First-principles data

SCAN predicts that hcp Ti (P = 10 GPa) has a volume per atom of 15.9 Å3/atom. Experimentally, Ti (P63/mmc) at ambient pressure has a volume of 17.66 Å³/atom (diffraction). Stillinger-Weber (force field) predicts that sphalerite-type CdTe (+1.2% (001) biaxial strain) has a volume per atom of 34.4 Å3/atom. Measurements on unstrained CdTe (F-43m) find a volume of 34.01 Å³/atom (diffraction). DFT-PBEsol gives BeCl2 (space group P3121, trigonal) a volume per atom of 20.5 Å3/atom. In experiments on BeCl2 (Ibam), the volume is 22.58 Å³/atom (diffraction). DFT-PBEsol predicts that zinc-blende ZnSe (P = 2 GPa) has a volume per atom of 21.7 Å3/atom. In experiments on ZnSe (F-43m) at ambient pressure, the volume is 22.76 Å³/atom (diffraction). PET-OMat-S (machine-learned potential) predicts that wurtzite AlN (space group P63mc, hexagonal) (P = 4 GPa) has a volume per atom of 10.4 Å3/atom. Experiment gives AlN (P63mc) at ambient pressure a volume of 10.43 Å³/atom (diffraction). DFT-PBEsol gives W2Al3 (space group I4/mmm) a volume per atom of 15.2 Å3/atom. DFT-r2SCAN gives A15 V3Sn a volume per atom of 15.0 Å3/atom. Experiment gives V3Sn (Pm-3n) a volume of 15.44 Å³/atom (diffraction). PET-MAD-S 1.6 (machine-learned potential) gives Ge2SiC (space group P-4m2, tetragonal) (-3% axial strain in the [001] direction) a volume per atom of 16.2 Å3/atom. DFT (LDA) predicts that B4P3N (space group P-43m, cubic) has a volume per atom of 9.8 Å3/atom. DFT-PBEsol gives AlSb (space group F-43m) (-1.5% uniaxial strain along [110]) a volume per atom of 28.9 Å3/atom. Experimentally, unstrained AlSb (F-43m) has a volume of 28.86 Å³/atom (diffraction). DFT (LDA) predicts that GaAl2As3 (space group I-4m2, tetragonal) has a volume per atom of 22.4 Å3/atom. DFT-r2SCAN predicts that purple plague (AuAl2) (P = 10 GPa) has a volume per atom of 16.8 Å3/atom. As measured, AuAl2 (Fm-3m) at ambient pressure has a volume of 18.00 Å³/atom (diffraction). SevenNet-0 (machine-learned potential) gives TiSi (space group Fm-3m, cubic) a volume per atom of 16.6 Å3/atom. DFT-PBEsol predicts that Pd (space group Fm-3m) has a volume per atom of 14.5 Å3/atom. In experiments on Pd (Fm-3m), the volume is 14.75 Å³/atom (diffraction). DFT-PBEsol gives C15 LuAl2 a volume per atom of 18.8 Å3/atom. DFT-PBE predicts that ZrTe (space group P-6m2, hexagonal) has a volume per atom of 24.6 Å3/atom. Measurements on ZrTe (P-6m2) find a volume of 23.68 Å³/atom (diffraction).